Simulation summary

FeCoGaGe (space group P4/mmm), 2 + 2 superlattice by MACE-MPA-0 (machine-learned potential) => atomic volume 12 Å3/atom
Mo (space group P6/mmm) by PBEsol => atomic volume 16 Å3/atom; vs experiment: Mo (Im-3m): volume 15.57 Å³/atom (diffraction)
MnCr (space group P4/nmm, No. 129), (2,2) superlattice by r2SCAN => atomic volume 11 Å3/atom
ZrO2 (space group Pnma, No. 62) by HSE06 => atomic volume 14 Å3/atom; vs experiment: ZrO2 (P21/c): volume 11.88 Å³/atom (diffraction)
CoNi (space group P4/nmm, No. 129), (2,2) superlattice by MACE-MPA-0 (machine-learned potential) => atomic volume 11 Å3/atom
CdCoNiIn (space group F-43m, No. 216) by PBEsol (remark: not the ground state) => atomic volume 15 Å3/atom
AgGaSeS (space group Pmm2, No. 25), (1,1) superlattice by HSE06 => atomic volume 23 Å3/atom
CrV2C (space group Cmcm, No. 63) by r2SCAN => atomic volume 10 Å3/atom